DFT results

According to GGA-PBEsol, PtNi3SiGe3 [Pm] (+1.6% biaxial strain in the (001) plane, other dimensions held) has an average nearest-neighbor distance ⟨d_NN⟩ of 2.371 angstrom, a minimum first-shell distance around Ni of 2.334 angstrom and a d_max from Ni to its first coordination shell of 2.902 angstrom.

At the PBE+D3(BJ) level, NbAlBa2O6 [No. 225] (remark: doubtful) shows a m_e* of 1.03 m₀.

At the GGA-PBE level, C54-TiSi2 ((001) plane strained biaxially by +1.5%, remaining dimensions unchanged) shows a density of states within about 0.2 eV of the Fermi energy of 0.375 states/eV per atom, a strain-induced change in total energy of 5.657 meV/atom and an average in-plane stress (tensile positive) of 4.706 GPa.

At the PET-MAD-S 1.6 (machine-learned potential) level, WZrSi4 [No. 12] shows an average volume per atom of 15.1 Å^3/atom.

According to MS2, a 2D form of AlN has an E_vac − E_VBM of 5.42 eV.

At the SevenNet-l3i5 (machine-learned potential) level, Ga5AlN6 [Cm] (remark: without LO-TO splitting) shows a highest-frequency Γ mode without LO–TO splitting of 708 cm^-1.

At the Stillinger-Weber (force field) level, Cd8S3Te5 [No. 156] (-1% strain applied along the [0001] axis) shows a strain-induced change in total energy of 0.699 meV/atom and a uniaxial stress (+ tensile, − compressive) of -0.735 GPa.

At the rev-vdW-DF2 level, WMoS4 [No. 187] shows an average volume per atom of 18.1 Å^3/atom.

At the r2SCAN meta-GGA level, Pb3S2Se [No. 139] (+1.5% strain applied along the [001] axis) shows an average volume per atom of 27.9 Å^3/atom.

In the lab, Si2N2O (sinoite, Cmc21) shows a density of 2.84 g/cm³. At the GGA-PBE level, Si2N2O [No. 44] shows an a of 2.916 angstrom, a unit-cell parameter b of 8.889 angstrom, a lattice parameter c of 4.738 angstrom, a crystallographic density D_x of 2.710 g/cm³ and an average nearest-neighbor distance ⟨d_NN⟩ of 1.677 angstrom.

Experiment gives SnCdP2 (I-42d) a density of 4.85 g/cm³ (chalcopyrite, 298 K, X-ray) and a = 5.9, c = 11.513 Å (X-ray diffraction). According to GGA-PBEsol, chalcopyrite SnCdP2 [No. 122] has a crystallographic density D_x of 4.857 g/cm³, an average nearest-neighbor distance ⟨d_NN⟩ of 2.528 angstrom, an a of 5.887 angstrom, a lattice parameter c of 11.57 angstrom and a mean bond length between the Cd site and its 4 nearest neighbours of 2.547 angstrom.

According to r2SCAN+rVV10, a 2D form of WVSe4 has a work function Φ of 5.62 eV.

At the GGA-PBEsol level, SnCdO3 [No. 12] ((010) plane strained biaxially by +2%, remaining dimensions unchanged) shows an average nearest-neighbor distance ⟨d_NN⟩ of 2.068 angstrom, a minimum first-shell distance around Sn of 1.984 angstrom and a d_max from Sn to its first coordination shell of 2.230 angstrom.

At the GGA-PBE level, NbKH3 [No. 221] (biaxially strained by +1% in the (111) plane) shows a strain-induced change in total energy of 0.893 meV/atom and an average in-plane stress (tensile positive) of 1.321 GPa.

At the GGA-PBE level, CuPdV2Sc2 [No. 123] (remark: doubtful: it includes the strain energy of another functional's geometry) shows a formation energy of -0.01 eV per atom.

Experiment gives SiC (α, hexagonal, P63mc) a hole mass of 1 m_e. According to GGA-PBE, 33R-SiC has a directionally averaged hole effective mass (harmonic mean) of 0.691 m₀.

At the RPBE level, ScInN2 [No. 123] shows a formation energy of -0.57 eV per atom.

At the GGA-PBEsol level, PtGe3Se2Te2 [C2/m] shows a mean bond length between the Pt site and its 6 nearest neighbours of 2.660 angstrom.

According to GGA-PBEsol, CuMgAsCl [No. 119] has a density of states within about 0.2 eV of the Fermi energy of 0.444 states/eV per atom.

At the GGA-PBEsol level, TiFeBiPbO6 [No. 44] (biaxially strained by +3% in the (001) plane) shows a calculated energy gap of 0.51 eV.

According to SevenNet-0 (machine-learned potential), GaFe2Sb [No. 4] has a lowest zone-center optical phonon frequency (negative if imaginary) of 75.13 cm^-1.

At the GGA-PBEsol level, PbSi2Ge3 [P3m1] (+1.5% biaxial strain in the (0001) plane) shows a density of states within about 0.2 eV of the Fermi energy of 0.141 states/eV per atom.

At the GGA-PBEsol level, Al2Ga3InN6 [No. 156] (biaxially strained by +2% in the (11-20) plane) shows a m_e* of 0.18 m₀.

Experiment gives SnZnAs2 (I-42d) a transverse speed of sound of 2.49 km/s and a Debye temperature of 271 K (chalcopyrite). According to GGA-PBEsol, chalcopyrite SnZnAs2 has a c44 of 42.14 GPa, a Hill-averaged Poisson ratio of 0.277, a longitudinal sound velocity v_l (polycrystalline) of 4.331 km/s, an isotropic aggregate V_S of 2.405 km/s and a Debye temperature derived from elastic moduli of 272.5 K.